Relaxed structures from a DFT study of P on Si's site in Si3N4 (P63/m); P relaxed off the site, like an interstitial beside a vacancy

They can include metastable forms, forms that only their symmetry keeps from distorting, and reference structures, such as a clean host or a free molecule. Many lattices were held, and may come from another functional.

A supercell with the defect (48 N, 1 P and 35 Si atoms, charge -3), relaxed in r2SCAN:
84
Lattice="3.8027 -6.5864 5.8111 -7.6053 0 5.8111 -3.8027 -6.5864 -5.8111" pbc="T T T"
N -2.785 -8.766 -2.177
N -6.254 -6.415 -2.175
N -2.426 -4.588 -2.158
N -0.983 -11.162 -0.766
Si -3.594 -9.247 -0.714
N -5.187 -8.555 -0.73
N -8.805 -6.844 -0.742
N -1.465 -6.772 -0.728
Si -6.245 -5.425 -0.747
Si -1.606 -5.06 -0.724
N -4.812 -4.439 -0.692
N -1.379 -1.95 -0.724
N -7.581 -8.798 0.743
N -2.822 -8.722 0.721
N 0.011 -8.659 0.722
Si -5.999 -8.096 0.739
Si -1.34 -7.78 0.729
Si -8.944 -7.736 0.727
N -6.196 -6.377 0.734
N -2.415 -4.592 0.74
Si -4.016 -3.927 0.724
N -3.811 -2.209 0.741
Si -2.231 -1.496 0.724
N -3.841 -10.981 2.134
Si -2.417 -11.981 2.194
Si -5.402 -11.648 2.157
Si -3.571 -9.282 2.175
N -5.167 -8.539 2.188
N -8.998 -6.789 2.193
N -1.47 -6.784 2.19
Si -6.225 -5.434 2.184
Si 1.393 -5.427 2.177
Si -1.588 -5.078 2.178
Si -9.193 -5.038 2.206
N -7.584 -4.376 2.212
N -4.809 -4.436 2.187
N 0 -4.384 2.175
Si -7.401 -2.656 2.185
Si 0.216 -2.667 2.173
N -1.368 -1.954 2.169
N -1.169 -10.953 2.318
N -6.192 -11.118 3.561
Si -0.259 -10.514 3.581
N -7.617 -8.779 3.632
N -2.812 -8.743 3.642
Si 1.56 -8.113 3.619
Si -1.393 -7.756 3.62
N -6.201 -6.379 3.643
N 1.33 -6.393 3.615
N -2.424 -4.617 3.63
Si -4.005 -3.927 3.625
N -6.574 -2.162 3.643
N -3.788 -2.231 3.592
Si -2.217 -1.516 3.628
Si -5.145 -1.166 3.63
Si -7.802 -10.503 3.661
N -0.015 -8.785 3.681
Si -6.015 -8.119 3.654
Si -8.986 -7.731 3.651
N -3.826 -10.991 5.048
Si -5.486 -11.721 5.071
Si -3.617 -9.287 5.08
N -5.164 -8.53 5.094
N -1.434 -6.798 5.081
Si -6.219 -5.422 5.096
Si 1.334 -5.438 5.086
Si -1.599 -5.078 5.075
N -7.607 -4.378 5.095
N -4.821 -4.39 5.073
N -0.022 -4.374 5.06
Si -7.396 -2.656 5.089
P -7.464 -12.175 5.985
N -2.785 -8.777 6.536
Si -6.076 -8.117 6.54
Si -1.387 -7.748 6.534
N 1.252 -6.388 6.538
N -6.103 -6.333 6.538
N -2.449 -4.643 6.51
Si -4.017 -3.917 6.543
N -6.555 -2.185 6.537
N -6.121 -11.159 6.579
N -5.16 -8.522 8.001
N -1.439 -6.801 7.988
N -4.824 -4.389 7.998

A supercell with the defect (120 N, 1 P and 89 Si atoms, charge -3), relaxed in r2SCAN:
210
Lattice="0 -13.1728 0 -11.408 -6.5864 0 0 0 -14.5277" pbc="T T T"
P -11.269 -18.766 -14.35
N -9.928 -17.743 -13.76
N -6.583 -15.379 -13.808
N -11.394 -15.247 -13.823
Si -9.876 -14.703 -13.803
Si -5.198 -14.34 -13.803
N -2.565 -12.969 -13.79
N -9.905 -12.914 -13.8
N -6.263 -11.235 -13.81
Si -7.825 -10.499 -13.802
N -10.36 -8.765 -13.804
N -7.581 -8.798 -13.78
N -2.821 -8.724 -13.801
Si -5.997 -8.106 -13.791
Si -1.337 -7.781 -13.797
Si -8.942 -7.736 -13.807
N -6.179 -6.382 -13.795
N -2.422 -4.595 -13.8
Si -4.016 -3.922 -13.805
N -3.815 -2.208 -13.802
Si -2.235 -1.488 -13.796
Si -7.406 -15.842 -12.351
Si -10.02 -12.006 -12.358
Si -5.427 -11.668 -12.352
Si -3.563 -9.289 -12.35
Si -11.201 -9.243 -12.358
Si -9.195 -18.214 -12.328
N -8.96 -15.111 -12.343
N -5.263 -13.396 -12.346
Si -2.437 -11.979 -12.322
N -8.63 -10.965 -12.334
N -3.873 -10.984 -12.346
N -5.172 -8.563 -12.339
N -8.987 -6.791 -12.339
N -1.457 -6.775 -12.335
Si -6.223 -5.432 -12.348
Si -1.594 -5.071 -12.349
N -7.586 -4.386 -12.317
N -4.808 -4.43 -12.345
N -0.003 -4.376 -12.344
N -1.382 -1.95 -12.35
N -1.201 -10.936 -12.195
Si -0.256 -10.5 -10.956
N -10.04 -17.785 -10.874
N -6.583 -15.362 -10.887
Si -9.831 -14.696 -10.915
Si -5.192 -14.335 -10.896
N -9.998 -12.956 -10.897
N -2.484 -12.999 -10.869
N -6.254 -11.217 -10.886
Si -7.821 -10.487 -10.889
N -10.394 -8.752 -10.893
N -7.603 -8.776 -10.871
N -2.813 -8.724 -10.879
Si -6.005 -8.109 -10.899
Si -8.985 -7.734 -10.898
Si -1.382 -7.744 -10.908
N -6.188 -6.383 -10.888
N -2.422 -4.598 -10.886
Si -4.014 -3.921 -10.897
N -3.816 -2.21 -10.892
Si -2.231 -1.514 -10.895
N -0.003 -8.769 -10.848
Si -10.031 -12.018 -9.45
Si -2.401 -12.006 -9.46
Si -9.213 -18.234 -9.446
Si -7.403 -15.849 -9.447
N -8.977 -15.13 -9.442
N -5.229 -13.381 -9.44
Si -5.389 -11.653 -9.449
N -8.633 -10.989 -9.435
N -3.803 -10.973 -9.434
N -1.003 -11.001 -9.405
Si -11.204 -9.256 -9.448
Si -3.59 -9.257 -9.446
N -5.185 -8.565 -9.434
N -9.012 -6.792 -9.435
N -1.412 -6.787 -9.435
Si -6.23 -5.433 -9.443
Si -1.592 -5.069 -9.444
N -7.609 -4.395 -9.426
N -4.819 -4.42 -9.437
N -0.001 -4.386 -9.434
N -1.38 -1.97 -9.44
N -10.024 -17.784 -7.98
N -11.405 -15.366 -7.965
N -6.586 -15.354 -7.989
N -3.804 -15.367 -7.987
Si -9.817 -14.692 -7.995
Si -5.189 -14.329 -7.994
N -10 -12.964 -7.99
N -2.398 -12.962 -7.986
N -6.232 -11.206 -7.989
Si -7.816 -10.501 -7.99
Si -0.208 -10.502 -7.986
N -10.394 -8.758 -7.989
N -7.607 -8.785 -7.98
N -2.788 -8.753 -7.984
Si -6.015 -8.11 -7.99
Si -8.987 -7.741 -7.992
Si -1.378 -7.742 -7.992
N -6.192 -6.385 -7.987
N -2.426 -4.614 -7.985
Si -4.01 -3.911 -7.992
Si -2.214 -1.507 -7.993
Si -9.192 -18.24 -6.544
Si -7.395 -15.849 -6.539
N -8.974 -15.133 -6.537
N -5.215 -13.38 -6.539
Si -10.03 -12.019 -6.538
Si -2.412 -12.014 -6.539
Si -5.39 -11.654 -6.54
N -8.624 -11.001 -6.537
N -3.801 -10.977 -6.536
N -1.013 -10.996 -6.525
Si -11.201 -9.256 -6.536
Si -3.587 -9.261 -6.536
N -5.177 -8.563 -6.538
N -9.008 -6.795 -6.539
N -1.41 -6.791 -6.532
Si -6.219 -5.433 -6.538
Si -1.59 -5.069 -6.536
N -7.598 -4.394 -6.542
N -4.815 -4.413 -6.536
N 0 -4.387 -6.537
N -1.377 -1.966 -6.536
N -10.024 -17.79 -5.103
N -11.403 -15.369 -5.084
N -6.585 -15.35 -5.09
Si -9.814 -14.691 -5.078
Si -5.187 -14.331 -5.086
N -10.009 -12.964 -5.086
N -2.397 -12.966 -5.087
N -6.231 -11.208 -5.088
Si -7.815 -10.502 -5.086
Si -0.205 -10.504 -5.072
N -10.391 -8.755 -5.084
N -7.603 -8.786 -5.095
N -2.781 -8.762 -5.084
Si -6.008 -8.112 -5.084
Si -8.982 -7.738 -5.083
Si -1.376 -7.743 -5.076
N -6.182 -6.388 -5.091
N -2.422 -4.612 -5.085
Si -4.006 -3.911 -5.083
N -3.801 -2.194 -5.088
Si -2.211 -1.512 -5.081
N -7.58 -4.391 -3.674
Si -9.177 -18.222 -3.648
Si -7.396 -15.846 -3.63
N -8.97 -15.119 -3.632
N -5.225 -13.387 -3.638
Si -10.034 -12.022 -3.624
Si -2.418 -12.021 -3.623
Si -5.391 -11.662 -3.633
N -8.626 -11.006 -3.641
N -3.805 -10.982 -3.646
N -1.018 -11.005 -3.635
Si -3.583 -9.269 -3.626
Si -11.197 -9.248 -3.622
N -5.167 -8.562 -3.639
N -8.995 -6.788 -3.64
N -1.417 -6.789 -3.629
Si -6.211 -5.435 -3.636
Si -1.591 -5.065 -3.624
N -4.808 -4.418 -3.638
N 0.001 -4.381 -3.636
N -1.376 -1.96 -3.628
N -9.977 -17.697 -2.254
N -6.584 -15.366 -2.184
Si -9.825 -14.705 -2.154
Si -5.197 -14.338 -2.177
N -10.011 -12.964 -2.177
N -2.481 -12.985 -2.19
N -6.236 -11.225 -2.188
Si -7.81 -10.507 -2.19
Si -0.192 -10.513 -2.152
N -7.58 -8.807 -2.231
N -2.782 -8.775 -2.177
N -0.013 -8.785 -2.203
N -10.382 -8.738 -2.179
Si -6.003 -8.108 -2.183
Si -8.942 -7.749 -2.182
Si -1.382 -7.741 -2.156
N -6.167 -6.387 -2.196
N -2.423 -4.593 -2.184
Si -4.019 -3.921 -2.171
N -3.815 -2.207 -2.181
Si -2.23 -1.516 -2.172
N -0.98 -11.17 -0.771
N -7.63 -4.411 -0.769
Si -9.295 -18.31 -0.737
Si -7.421 -15.879 -0.728
N -8.957 -15.108 -0.728
N -5.24 -13.388 -0.732
Si -10.021 -12.008 -0.717
Si -2.47 -12.018 -0.712
Si -5.407 -11.663 -0.725
N -8.628 -10.966 -0.745
N -3.831 -10.962 -0.745
Si -11.197 -9.239 -0.72
Si -3.59 -9.249 -0.707
N -5.186 -8.559 -0.732
N -8.781 -6.84 -0.749
N -1.469 -6.773 -0.736
Si -6.265 -5.436 -0.731
Si -1.594 -5.067 -0.723
N -4.826 -4.433 -0.727
N -0.002 -4.373 -0.734
N -1.384 -1.953 -0.721

A supercell with the defect (48 N, 1 P and 35 Si atoms, charge -3), relaxed in HSE06:
84
Lattice="3.7991 -6.5802 5.8041 -7.5982 0 5.8041 -3.7991 -6.5802 -5.8041" pbc="T T T"
N -2.782 -8.757 -2.173
N -6.25 -6.412 -2.171
N -2.426 -4.582 -2.154
N -0.98 -11.159 -0.764
Si -3.59 -9.238 -0.712
N -5.182 -8.548 -0.727
N -8.797 -6.835 -0.741
N -1.464 -6.763 -0.727
Si -6.242 -5.421 -0.746
Si -1.605 -5.052 -0.722
N -4.81 -4.436 -0.69
N -1.377 -1.948 -0.723
N -7.575 -8.789 0.743
N -2.82 -8.711 0.721
N 0.011 -8.646 0.723
Si -5.995 -8.09 0.74
Si -1.339 -7.768 0.73
Si -8.936 -7.726 0.727
N -6.192 -6.373 0.734
N -2.415 -4.586 0.74
Si -4.015 -3.922 0.725
N -3.808 -2.206 0.741
Si -2.228 -1.497 0.724
N -3.838 -10.971 2.132
Si -2.418 -11.972 2.193
Si -5.398 -11.635 2.155
Si -3.565 -9.274 2.174
N -5.162 -8.533 2.187
N -8.99 -6.781 2.192
N -1.469 -6.775 2.188
Si -6.223 -5.431 2.182
Si 1.39 -5.423 2.176
Si -1.588 -5.07 2.177
Si -9.187 -5.032 2.203
N -7.579 -4.372 2.209
N -4.807 -4.433 2.185
N 0 -4.379 2.174
Si -7.393 -2.654 2.183
Si 0.217 -2.664 2.172
N -1.366 -1.953 2.168
N -1.173 -10.944 2.319
N -6.188 -11.109 3.559
Si -0.263 -10.503 3.58
N -7.61 -8.772 3.629
N -2.808 -8.733 3.639
Si 1.558 -8.108 3.614
Si -8.976 -7.723 3.649
Si -1.39 -7.747 3.616
N -6.197 -6.375 3.639
N 1.326 -6.388 3.611
N -2.423 -4.611 3.627
Si -4.005 -3.923 3.621
N -6.567 -2.16 3.638
N -3.785 -2.229 3.589
Si -2.216 -1.517 3.624
Si -5.139 -1.164 3.626
Si -7.796 -10.494 3.659
N -0.016 -8.777 3.679
Si -6.01 -8.114 3.651
N -3.823 -10.981 5.043
Si -5.48 -11.708 5.065
Si -3.612 -9.278 5.075
N -5.158 -8.521 5.089
N -1.432 -6.79 5.076
Si -6.215 -5.418 5.09
Si 1.333 -5.435 5.08
Si -1.598 -5.071 5.07
N -7.601 -4.373 5.089
N -4.819 -4.386 5.068
N -0.022 -4.37 5.055
Si -7.387 -2.653 5.083
P -7.46 -12.167 5.978
N -2.78 -8.768 6.529
Si -6.069 -8.107 6.533
Si -1.383 -7.739 6.526
N 1.25 -6.384 6.531
N -6.097 -6.326 6.531
N -2.449 -4.638 6.504
Si -4.017 -3.913 6.537
N -6.548 -2.181 6.53
N -6.122 -11.156 6.569
N -5.154 -8.514 7.992
N -1.439 -6.793 7.979
N -4.821 -4.385 7.99

A supercell with the defect (48 N, 1 P and 35 Si atoms, charge -3), relaxed in PBEsol:
84
Lattice="3.8129 -6.6042 5.8211 -7.6259 0 5.8211 -3.8129 -6.6042 -5.8211" pbc="T T T"
N -2.782 -8.787 -2.179
N -6.272 -6.441 -2.182
N -2.441 -4.592 -2.158
N -0.991 -11.199 -0.755
Si -3.595 -9.272 -0.714
N -5.197 -8.587 -0.731
N -8.819 -6.847 -0.743
N -1.462 -6.782 -0.725
Si -6.273 -5.448 -0.75
Si -1.614 -5.063 -0.722
N -4.838 -4.452 -0.697
N -1.374 -1.959 -0.726
N -7.605 -8.82 0.746
N -2.824 -8.736 0.723
N 0.008 -8.708 0.724
Si -6.013 -8.129 0.742
Si -1.335 -7.797 0.731
Si -8.964 -7.744 0.73
N -6.217 -6.404 0.734
N -2.43 -4.596 0.743
Si -4.04 -3.936 0.726
N -3.821 -2.215 0.744
Si -2.231 -1.512 0.725
N -3.851 -11.012 2.137
Si -2.427 -12.021 2.196
Si -5.423 -11.668 2.162
Si -3.566 -9.311 2.18
N -5.173 -8.572 2.193
N -9.021 -6.793 2.198
N -1.467 -6.794 2.192
Si -6.252 -5.459 2.188
Si 1.387 -5.451 2.182
Si -1.597 -5.082 2.183
Si -9.224 -5.037 2.211
N -4.834 -4.451 2.19
N -7.606 -4.387 2.216
N -0.001 -4.395 2.179
Si -7.409 -2.664 2.189
Si 0.228 -2.675 2.179
N -1.364 -1.966 2.174
N -1.179 -10.973 2.303
N -6.218 -11.142 3.574
Si -0.273 -10.54 3.586
N -7.638 -8.804 3.638
Si 1.568 -8.145 3.625
Si -1.388 -7.767 3.627
N -6.224 -6.408 3.649
N 1.325 -6.42 3.623
N -2.439 -4.622 3.637
Si -4.03 -3.936 3.632
N -6.581 -2.165 3.65
N -3.799 -2.237 3.598
Si -2.22 -1.531 3.634
Si -5.151 -1.159 3.636
Si -7.837 -10.532 3.674
N -2.81 -8.762 3.65
N -0.015 -8.81 3.691
Si -6.027 -8.154 3.661
Si -9.002 -7.743 3.66
Si -5.506 -11.741 5.085
N -3.841 -11.021 5.057
Si -3.615 -9.313 5.091
N -5.171 -8.559 5.105
N -1.435 -6.806 5.09
Si 1.331 -5.461 5.095
Si -6.246 -5.447 5.105
Si -1.608 -5.08 5.085
N -7.629 -4.388 5.105
N -4.847 -4.403 5.083
N -0.023 -4.385 5.069
Si -7.404 -2.664 5.098
P -7.496 -12.216 6.014
N -2.779 -8.799 6.548
Si -1.381 -7.759 6.545
N -2.466 -4.647 6.523
N -6.563 -2.186 6.549
N -6.153 -11.171 6.592
Si -6.092 -8.152 6.553
N -6.126 -6.363 6.55
N 1.25 -6.416 6.55
Si -4.043 -3.925 6.557
N -5.166 -8.55 8.015
N -1.443 -6.808 8.003
N -4.849 -4.403 8.016
